Calculated properties

Compound	Symmetry	Case	Method	Remark	Result	experiment
Ba2Mg4Pt2Cu7	R-3m	-	r²SCAN	-	surface energy γ of the lowest-energy face in its most stable termination 0.15 J m⁻²; Φ (lowest-energy face, lowest-energy termination) 1.83 eV	-
Ba3Y4O9	R3	(11-26) surface	r²SCAN	-	E_surf 1.09 J m⁻²	-
vanadium cadmium carbide V2Cd2C	P-3m1	-	r²SCAN	the magnetic order is undecided	magnetization M 0.06 Bohr magnetons per atom	-
iron gallium boride Fe2GaB2	I41/amd	-	r2SCAN, by a search for non-collinear orders	-	total magnetization from a noncollinear calculation 3.01 μB per formula unit	-
PdBi3	Im-3	-	r²SCAN	-	atomic volume 30.2 Å^3/atom	-
HfCaTeO6	Pna21	-	TASK	-	calculated bandgap energy 4.40 eV	-
cesium iridium germanide CsIr4Ge3	P4/mmm	-	r2SCAN+rVV10	-	atomic volume 21.0 Å^3/atom	-
La5Si2HI	I4/mcm	-	r²SCAN	-	D_calc 5.81 g cm⁻³; energy relative to competing phases 97 meV per atom; cohesive energy per atom 4.38 eV atom⁻¹	-
scandium platinum silicide Sc2PtSi6	Cmmm	elements: metals	r²SCAN	-	lowest antisite pair formation energy 1.34 eV	-
yttrium aluminum nitride Y2AlN	Cmcm	(001) surface	r²SCAN	-	E_surf 1.12 J m⁻²	-
Sr6Ni2AsCl5	I4/mmm	-	r2SCAN+rVV10	-	atomic volume 30.2 Å^3/atom	-
silver copper vanadium oxide AgCuVO4	Pnma	-	HSE06	-	calculated bandgap energy 2.98 eV	-
intermetallic CoPt2Al6	Immm	-	r²SCAN	-	D_calc 6.90 g cm⁻³; energy relative to competing phases 83 meV per atom; cohesive energy per atom 4.89 eV atom⁻¹; Fermi-level density of states 0.47 per eV per atom	-
intermetallic TaNi5Be2	P4/mmm	(112) surface, spin polarization neglected	r²SCAN	-	vacuum work function 5.01 eV	-
ScO(OH)	I4/m	-	r2SCAN+rVV10	-	formation energy -2.80 eV atom⁻¹	ScO(OH) (orthorhombic): formation enthalpy -1093.3 kJ/mol (298 K)
Ca4Be3(SeO4)F12	P-4	-	r2SCAN+U, scaled to measurement	-	Mn²⁺ emission energy (r2SCAN+U) 2.59 eV	-
mercury iron oxide HgFe2O4	Fd-3m	(111) surface	r2SCAN+rVV10	a learned potential puts a cut that couldn't be used 0.24 J/m² lower	semi-local DFT ionization potential (IP) 5.43 eV; electron affinity (semilocal DFT) 4.52 eV	-
LiGdOSe	P4/nmm	-	an estimate of Ce³⁺'s light (PBEsol ΔSCF and a learned potential's force constants)	-	estimated Ce³⁺ Stokes shift 0.23 eV; estimated FWHM of each of the two Ce³⁺ emission bands at 300 K 200 meV	-
zirconium titanium nitride ZrTi2N3	P3112	interstitial H atom	r²SCAN	-	binding energy of a single interstitial H atom -1.84 eV; relaxation volume of one H interstitial 2.6 Å^3; M_tot(host cell + one H atom) − M_tot(host cell) 0.00 μB	-
La2TbAu2As4	Cm	neutral Tb vacancy	r²SCAN	4f moments left out	ΔM_tot per vacancy 0.00 μB	-
zirconium manganese antimonide Zr2MnSb3	P-4m2	-	r²SCAN	the magnetic order is undecided	magnetization M 0.63 Bohr magnetons per atom	-
aluminum vanadium oxide Al3VO6	P-1	-	r2SCAN+U	-	compression modulus 247 GPa	-
orthorhombic Bi2SiO5	Cmc21	-	r2SCAN+rVV10	-	compression modulus 88 GPa	Bi2SiO5 (monoclinic ferroelectric, Cc): bulk modulus 69 GPa (300 K, high-pressure synchrotron powder XRD)
ordered Mg0.5Cd0.5S	P212121	-	r2SCAN+rVV10	-	atomic volume 24.4 Å^3/atom	-